Calculated properties

Crystal  Symmetry  Case  Method  Remark  Result  measured
Sr2Cu3S4O  Imm2  -  MACE-MPA-0 (machine-learned potential)  -  volume per atom 19.2 Å³ per atom  -
YbPd4Pt  Cmmm  -  SevenNet-0 (machine-learned potential)  doubtful: the cell and its end members may not have kept one structure  alloy formation enthalpy from the P6/mmm parent compounds YbPt5 and YbPd5 -7.996 meV atom⁻¹  -
Cs2PtH4  P4_2/mnm  Cu at the Pt position (CuPt), site fraction 1/4  HSE06  -  calculated largest E_g near the Fermi energy 2.360 eV; calculated HOMO-LUMO energy gap ΔE_HL 1.577 eV; total spin magnetic moment of the cell 1 Bohr magnetons; highest spin magnetic moment among all atomic sites 0.314 Bohr magnetons  -
BaY2O2  I4/mmm  (100) facet, 7.9 Å thick  LDA  -  density of states N(E) averaged over approximately E_F ± 0.2 eV 0.668 states/eV per atom  -
InGa7Sb8  Cm  As at the Sb position (AsSb) (site 8 of 8), site fraction 1/24  r2SCAN  -  substitution energy E_sub -0.22 eV  -
RhCo3Al4  P4/mmm  Ru at the Rh position (RuRh), site fraction 1/4  LDA  doubtful: it includes the strain energy of another functional's geometry  substitution energy E_sub 0.77 eV  -
AlBiS2  R-3m  (11-20) surface, 8.7 Å film  mBEEF  -  density of states N(E) averaged over approximately E_F ± 0.2 eV 0.229 states/eV per atom  -
TaRh3  P63/mmc  -  WC  -  density of states N(E) averaged over approximately E_F ± 0.2 eV 0.668 states/eV per atom  -
CdZn3O4  Pmn2_1  Mg at the Cd position (MgCd), site fraction 1/4  HSEsol  -  calculated largest E_g near the Fermi energy 2.181 eV; calculated HOMO-LUMO energy gap ΔE_HL 2.181 eV  CdZn3O4 (alloy, P63mc): band gap 2.46 eV (film, near-band-edge luminescence)
SrPd2Ga  P63/mmc  (10-10) surface, 7.5 Å film  HSE06  -  calculated E_gap 0.00 eV  -
La3IrIn3Sn2  P31m  neutral In vacancy (VIn), pure-element reservoirs, 27-atom supercell  PBEsol  -  formation enthalpy 1.60 eV  -
ZrTiSe4  P2/m  Sb at the Ti position (SbTi), site fraction 1/4  r2SCAN+D3(BJ)  -  substitution energy E_sub 3.55 eV  -
Ir4Ni5  I4/mmm  -  r2SCAN  -  density of states N(E) averaged over approximately E_F ± 0.2 eV 1.456 states/eV per atom  -
Fr2NaAsBr6  Fm-3m  neutral Na vacancy (VNa), pure-element reservoirs, 40-atom supercell  optPBE-vdW  -  formation enthalpy 3.58 eV  -
Mg4Ag2InGaS8  Amm2  -  mBJ  -  median ħω of optical transitions 7.723 eV  -
BaCuSbSe3  P-1  Sn substituting for Sb, 1 in 6  r2SCAN  -  lattice parameter along the a axis 4.154 Å; lattice parameter b 8.996 Å; c 9.234 Å; ⟨d_NN⟩ (dopant site, 6-fold coordination) 2.984 Å; volume change per atom 1.704 %  -
Co21B6Sn2  Fm-3m  Pt at the Co position (PtCo) (12-fold site), site fraction 1/21  PBEsol  -  density of states N(E) averaged over approximately E_F ± 0.4 eV 1.176 states/eV per atom; spin polarization near the Fermi level -33.28 %; total spin magnetic moment of the cell 16.9 Bohr magnetons; highest spin magnetic moment among all atomic sites 1.145 Bohr magnetons  -
Sn2GeSi  P6_3mc  Bi at the Sn position (BiSn) (next to 1 Ge and 3 Sn), site fraction 1/16  r2SCAN  -  lattice parameter along the a axis 4.268 Å; c 14.31 Å; ⟨d_NN⟩ (dopant site, 4-fold coordination) 2.834 Å; volume change per atom 0.855 %  -
In2AsBi  P-4m2  Sn at the Bi position (SnBi), site fraction 1/8  PBEsol  -  calculated HOMO-LUMO energy gap ΔE_HL 0.000 eV  -
TaNbPt6  Pmm2  -  HSE06  -  density of states N(E) averaged over approximately E_F ± 0.4 eV 0.405 states/eV per atom  -
ScZr2Co  Pnma  (110) facet, 7.6 Å thick  PBEsol  -  density of states N(E) averaged over approximately E_F ± 0.2 eV 1.300 states/eV per atom  -
HfZr3Al2  P-3m1  -  r2SCAN  -  formation energy -0.38 eV atom⁻¹  -
InGa4P4As  R3m  -  PET-OMat-S+D3(BJ) (machine-learned potential)  -  bulk modulus 74 GPa  -
InGa4PAs4  Imm2  (100) facet, 8.1 Å thick  HSE06  -  calculated E_gap 1.57 eV  -
La8As3NS3  R-3m  -  GAM  -  density of states N(E) averaged over approximately E_F ± 0.4 eV 1.138 states/eV per atom  -
Lu2TiO5  C2/c  neutral Ti vacancy (VTi), 32-atom simulation cell  r2SCAN  doubtful: the cell's symmetry or starting geometry may have kept it from a lower structure  calculated HOMO-LUMO energy gap ΔE_HL 0.000 eV  -
CrIr2Zn  P4/mmm  (110) facet, 7.7 Å thick  r2SCAN  doubtful: it includes the strain energy of another functional's geometry  surface formation energy 2.62 J/m²  -
Mg4PdAu2  -  (0001) film, slab thickness of about 15 Å, indexed in the ordered cell, Mg atoms nearest the surface replaced with Cd  rMS-RPBEl  -  calculated E_gap 0.00 eV  -
YS2  P2_1/c  (001) facet, 11.6 Å thick  TM  -  CBM depth below vacuum 3.80 eV  -
Sr3SiN3  R-3  -  GLLB-SC  -  m_e* 1.64 m0  -
InGaZnO4  R3m  Br at the O position (BrO) (next to 3 Ga), site fraction 1/28  PBEsol  -  substitution energy E_sub 5.39 eV  -
CaTiF6  Fm-3m  O at the F position (OF), site fraction 1/24  PBEsol  -  substitution energy E_sub 4.11 eV  -